Simulation summary

Experimentally, Mg3P2 (Ia-3) has a band gap of 1.6 eV (approximate value). With G0W0 from r2SCAN, we obtain for Mg<sub>3</sub>P<sub>2</sub> (magnesium phosphide) (P-3m1, No. 164) (start: r²SCAN) a minimum direct gap from r²SCAN-based G₀W₀ of 3.04 eV and an E<sub>g</sub>,dir − E<sub>g</sub> (G0W0 on r2SCAN) of 0.76 eV.
Calculations on Li<sub>2</sub>BeF<sub>4</sub> (lithium beryllium fluoride) (I-42d, No. 122) with DD-r2SCANH yield a theoretical E<sub>g</sub> of 14.84 eV.
Calculations on FeAsSe (Pmn2<sub>1</sub>, No. 31) with DFT (PBEsol) yield a total magnetic moment per atom of 0.00 μB per atom.
With r2SCAN meta-GGA, we obtain for KAlSeCl<sub>2</sub> (Ima2, No. 46) a crystal density of 2.39 g/cm^3 and a cohesive energy of 3.63 eV per atom.
With r2SCAN meta-GGA, we obtain for IrAu<sub>3</sub>Zn<sub>5</sub> intermetallic (I4mm, No. 107) a bulk elastic modulus of 146 GPa.
With HSE06 hybrid DFT, we obtain for TlSbO<sub>3</sub> (P-31c, No. 163) a theoretical E<sub>g</sub> of 3.24 eV.
Calculations on Li<sub>4</sub>LaGe<sub>2</sub> (lithium lanthanum germanide) (R-3m, No. 166) with r2SCAN+rVV10 yield a heat of formation of -0.53 eV per atom.
With r2SCAN meta-GGA, we obtain for Ti<sub>2</sub>W<sub>2</sub>N<sub>3</sub> (titanium tungsten nitride) (R-3m, No. 166) a V/N of 10.6 A^3/atom.
With r2SCAN meta-GGA, we obtain for WMnFeB<sub>2</sub> (tungsten manganese iron boride) (Imm2, No. 44) a V/N of 9.8 A^3/atom.
Calculations on RbPd3AsTe3 (R3m) with r2SCAN+rVV10 yield a V/N of 29.6 A^3/atom.
Calculations on KBe<sub>2</sub>F<sub>5</sub> (potassium beryllium fluoride) (P321, No. 150) with DFT (PBE) yield a crystal density of 2.17 g/cm^3, an energy above the lowest-energy combination of other phases of 0 meV/atom and a cohesive energy of 4.95 eV per atom.
When WO3 (P21/c) is measured, the smallest direct gap is 3.5 eV (direct optical gap, photoelectrochemical). Calculations on WO3 (P4mm) with HSE06 hybrid DFT yield a theoretical minimum direct band gap of 2.94 eV.
With r2SCAN+U, we obtain for NaLiV2Cl6 (R3) a total magnetic moment per atom of 0.00 μB per atom.
With r2SCAN+D4, we obtain for SiNF (Pca2<sub>1</sub>, No. 29) a total magnetic moment per atom of 0.00 μB per atom.
With DFT (PBE), we obtain for ScNiP (scandium nickel phosphide) (P-62m, No. 189) a total magnetic moment per atom of 0.00 μB per atom.
With DFT (PBE), we obtain for InAlO3 (Pnma) a V/N of 10.1 A^3/atom.
With r2SCAN meta-GGA, we obtain for Ca<sub>2</sub>MnPCl<sub>3</sub> (P3m1, No. 156) a total magnetic moment per atom of 0.00 μB per atom.
Calculations on BrCl (Cmcm) with r2SCAN+D4 yield a crystal density of 3.27 g/cm^3 and an energy above the lowest-energy combination of other phases of -10 meV/atom.
With r2SCAN meta-GGA, we obtain for Mn<sub>7</sub>Cl<sub>12</sub> (manganese chloride) (P1, No. 1) a total magnetic moment per atom of 0.26 μB per atom.
In experiments on TlNO3 (Pnma), the volume is 15.61 Å³/atom (300 K, diffraction). With HSE06 hybrid DFT, we obtain for TlNO<sub>3</sub> (R3m, No. 160) a V/N of 18.7 A^3/atom.
With r2SCAN meta-GGA, we obtain for Li<sub>5</sub>V<sub>3</sub>O<sub>8</sub> (lithium vanadium oxide) (C2, No. 5) a total magnetic moment per atom of 0.12 μB per atom.
Calculations on BiTeF (P3m1) with HSE06 hybrid DFT yield a theoretical minimum direct band gap of 1.69 eV.
Calculations on Tl<sub>2</sub>V<sub>2</sub>Br<sub>5</sub>F (P-1, No. 2) with r2SCAN+U+rVV10 yield a V/N of 26.8 A^3/atom.
Calculations on CsTaSe<sub>3</sub> (cesium tantalum selenide) (P6<sub>3</sub>/mmc, No. 194) with r2SCAN+rVV10 yield a heat of formation of -1.16 eV per atom.